Calculated properties

Within HISS, ZrCoNiSi2 (space group I-4m2) (uniaxial [001] strain of -1%) is found to have a mean atomic volume of 13.5 Å3/atom.
Within DFT (r2SCAN), MgCd2Hg2Se5 (space group Imm2) is found to have a CBM effective mass of 0.07 m0.
In the lab, LiZnN (F-43m) shows a band gap of 1.98 eV (photoacoustic spectroscopy). Within DD-r²SCANH, half-Heusler LiZnN is found to have a calculated minimum direct band gap of 1.970 eV.
Within DFT-PBEsol, MgPbF6 (space group Fm-3m) is found to have a K_0 of 72 GPa.
Within hybrid DFT (HSE06), Cs4AuCl3 (space group Pm-3m) is found to have an E_f of -1.63 eV atom⁻¹.
Within DFT (r2SCAN), SrMgAl4 (space group P6/mmm) (uniaxial [11-20] strain of +2%) (remark: doubtful: the k-mesh, or the interpolation on it, may be too coarse) is found to have an E(ε) − E(0) of 0.920 meV/atom and a uniaxial stress (tension positive) of 0.865 GPa.
Within DFT-PBEsol, MgCdSSe (space group P3m1) (+2% biaxial strain parallel to (0001)) (remark: doubtful) is found to have an average electronic part of the relative permittivity of 5.525 and a mean long-wavelength refractive index of 2.351.
BeAg2GeSe4 (space group I-42m) was studied in HISS, where its calculated VBM–CBM gap equals 1.36 eV.
YCu5Te (space group P4/mmm) was studied in LDA (VWN), where its density of states within about 0.2 eV of the Fermi energy equals 0.469 states/eV per atom.
MgSc2SiO6 (space group R3) was studied in SevenNet-0 (machine-learned potential), where its wavenumber of the lowest-lying optical phonon at the Brillouin zone centre (negative if imaginary) equals 207.4 1/cm.
Within DFT (r2SCAN), SrCaBr2 (space group R-3m) is found to have a D_calc of 2.938 g/cm^3, a mean NN distance of 3.082 Å, a cell parameter a of 4.381 Å, a unit cell dimension c of 29.33 Å and a mean Br-site bond distance (CN = 4) of 3.082 Å.
Within DFT (r2SCAN), Hf2AlSi2 (space group Immm) (+1.6% biaxial strain in the (010) plane, other dimensions held) is found to have a density of states within about 0.2 eV of the Fermi energy of 0.404 states/eV per atom, an E(ε) − E(0) of 9.466 meV/atom and a mean in-plane stress σ_∥ (positive = tensile) of 5.457 GPa.
Within DFT-PBEsol, FeRh2In (space group R-3m) (remark: not the ground state) is found to have a mean atomic volume of 14.7 Å3/atom.
zinc-blende MgSe (space group F-43m) was studied in r²SCAN+D3(BJ), where its mean atomic volume equals 25.9 Å3/atom.
Ti7Cr (space group Cmmm) was studied in DFT-PBEsol, where its wavenumber of the lowest-lying optical phonon at the Brillouin zone centre (negative if imaginary) equals 50.97 1/cm.
AcScTeO6 (space group P312) was studied in r²SCANh, where its calculated VBM–CBM gap equals 4.64 eV.
Within DFT (r2SCAN), AlInSb2 (space group P-4m2) is found to have an average lattice thermal conductivity at 300 K of 17.71 W m-1 K-1, an in-plane (⊥ c) lattice thermal conductivity at 300 K of 19.01 W m-1 K-1, a lattice thermal conductivity in the c direction at 300 K of 15.11 W m-1 K-1 and an average κ_L at 300 K (isotopically pure) of 17.86 W m-1 K-1.
YAsO3 (space group R3m) was studied in DFT (LDA), where its K_0 equals 79 GPa.
HfRhP (space group P-62m) was studied in DFT-PBEsol (remark: doubtful), where its ab-plane electron-phonon resistivity at 300 K equals 137.8 uOhm cm, its ρ_c (phonon-limited, 300 K) equals 119.8 uOhm cm, its electron-phonon coupling strength λ equals 0.515 and its average distance an electron travels between collisions at 300 K equals 2.787 nm.
CaZnGa2 (space group R-3m) was studied in DFT-PBEsol, where its K_0 equals 52 GPa.
Within r²SCAN+SOC, PtAg3 (space group Pm-3m) (-1% biaxial strain parallel to (111)) is found to have a mean atomic volume of 16.4 Å3/atom.
Ca2SnSe2S (space group Imm2) (+1.5% biaxial strain parallel to (001)) was studied in TPSSh, where its calculated minimum direct band gap equals 1.903 eV.
CuGaI4 (space group I-4) was studied in DFT (r2SCAN) (remark: without LO-TO splitting), where its top zone-centre optical mode equals 211 1/cm.
Pb4Cd2Se5S (space group C2/m) was studied in DFT (LDA) (remark: doubtful: it includes the strain energy of another functional's geometry), where its ΔH_mix relative to Pb2CdS3 (Immm) and Pb2CdSe3 (Immm) equals 3.067 meV/atom.
GeTiO4 (space group Cc) (+2% biaxial strain in the (100) plane) was studied in DFT (r2SCAN) (remark: doubtful: the cells may differ in a second way, such as a distortion that only some of them made, so their differences needn't come from the stated change), where its wavenumber of the lowest-lying optical phonon at the Brillouin zone centre (negative if imaginary) equals 12.11 1/cm.
Within DFT-PBEsol, Cs2GeF4Br2 (space group I4/mmm) is found to have a modulus of rigidity (Hill average) of 3.89 GPa, a polycrystalline Young's modulus (Hill) of 10.61 GPa, an elastic stiffness constant C11 of 27.19 GPa, an elastic stiffness constant C12 of 7.91 GPa, an elastic stiffness constant C13 of 8.82 GPa and an elastic stiffness constant C33 of 16.26 GPa.
Ba2PtSe (space group P4/mmm) was studied in PET-MAD-S 1.6+D3(BJ) (machine-learned potential), where its K_0 equals 42 GPa.
CdHgSeS (space group Cc) was studied in WC, where its calculated VBM–CBM gap equals 0.00 eV.
In experiments on SrTiO3 (perovskite, Pm-3m), the formation enthalpy is -1653 kJ/mol, or -3.427 eV/atom (galvanic cell measurements). SrTiO3 (space group R-3c) was studied in hybrid DFT (HSE06), where its E_f equals -3.32 eV atom⁻¹.
Within DFT-PBEsol, CdHg2ZnTe4 (space group P-4m2) is found to have an elastic stiffness constant C44 of 21.73 GPa, a Hill-averaged Poisson ratio of 0.340, a longitudinal wave speed c_L in a polycrystal of 3.042 km/s, a speed of sound (shear waves, polycrystal) of 1.497 km/s and a Debye temperature Θ_D from the average sound velocity of 156.5 K.
Within rev-vdW-DF2, Ba2CrNbS4O2 (space group I4/mmm) (remark: not the ground state; doubtful: it includes the strain energy of another functional's geometry) is found to have a ΔH_mix relative to Ba2CrNbO6 (Fm-3m) and Ba2CrNbS6 (Fm-3m) of 51.02 meV/atom.
InAl2P2As (space group P3m1) was studied in B1WC, where its calculated minimum direct band gap equals 1.972 eV.